Computed values

CoAgSn2 (Pmn21) by DFT (PBE) => density 8.362 g/cm³, mean distance to the nearest neighbour 2.652 Å, lattice constant a 3.334 Å, lattice constant b 6.884 Å, lattice constant c 6.996 Å, mean distance from the Sn site to its first shell of neighbours 2.587 Å
ordered Sn0.5Si0.5C (P3m1), P3m1-type order, 38% pairs of dissimilar atoms by DFT (PBE) => density 5.306 g/cm³, mean distance to the nearest neighbour 1.974 Å, lattice constant a 3.345 Å, lattice constant c 22.07 Å
gallium indium aluminum nitride Ga3InAlN5 (Cm) by r2SCAN meta-GGA => density 6.668 g/cm³, mean distance to the nearest neighbour 1.998 Å, lattice constant a 10.04 Å, lattice constant b 2.896 Å, lattice constant c 7.665 Å, β of the conventional cell 109.8 °
ordered Hf0.75Zr0.25C (Pm-3m) by DFT (PBEsol) => density 11.35 g/cm³, mean distance to the nearest neighbour 2.311 Å, lattice constant a 4.621 Å, mean distance from the Zr site to its 6 nearest neighbours 2.311 Å
yttrium manganese silicide YMnSi (P4/nmm) by DFT (PBEsol) => density 5.372 g/cm³, mean distance to the nearest neighbour 2.565 Å, lattice constant a 3.878 Å, lattice constant c 7.067 Å, mean distance from the Y site to its 8 nearest neighbours 2.964 Å [measured: a = 3.978, c = 7.152 Å (powder X-ray diffraction)]
MgPb5S4Se2 (Amm2) by rev-vdW-DF2 => density 7.156 g/cm³, mean distance to the nearest neighbour 2.721 Å, lattice constant a 4.310 Å, lattice constant b 4.119 Å, lattice constant c 35.20 Å, mean distance from the Mg site to its first shell of neighbours 2.404 Å
lead zinc selenide PbZnSe2 (P3m1) by DFT (PBEsol) => density 6.162 g/cm³, mean distance to the nearest neighbour 2.559 Å, lattice constant a 4.053 Å, lattice constant c 8.155 Å, mean distance from the Zn site to its 4 nearest neighbours 2.463 Å
As4OSe4Te (Cm) by PBE+D3(BJ) => density 5.538 g/cm³, mean distance to the nearest neighbour 2.419 Å, lattice constant a 19.12 Å, lattice constant b 3.751 Å, lattice constant c 6.410 Å, β of the conventional cell 98.04 °
platinum cobalt silicide PtCoSi2 (P2_1/m) by DFT (PBE) => density 9.533 g/cm³, mean distance to the nearest neighbour 2.329 Å, lattice constant a 5.274 Å, lattice constant b 3.448 Å, lattice constant c 5.943 Å, β of the conventional cell 90.69 °
Hf2GeSiO8 (Imm2) by r2SCAN meta-GGA => density 7.710 g/cm³, mean distance to the nearest neighbour 1.857 Å, lattice constant a 6.426 Å, lattice constant b 6.498 Å, lattice constant c 6.041 Å, mean distance from the Hf site to its 6 nearest neighbours 2.056 Å
titanium molybdenum carbide TiMoC2 (P4/mmm) by DFT (PBEsol) => density 6.992 g/cm³, mean distance to the nearest neighbour 2.143 Å, lattice constant a 3.049 Å, lattice constant c 4.287 Å, mean distance from the Ti site to its 6 nearest neighbours 2.152 Å
ordered Hf0.5Zr0.5Se2 (Pc) by DFT (PBEsol) => density 7.205 g/cm³, mean distance to the nearest neighbour 2.647 Å, lattice constant a 6.264 Å, lattice constant b 6.658 Å, lattice constant c 6.538 Å, β of the conventional cell 98.12 °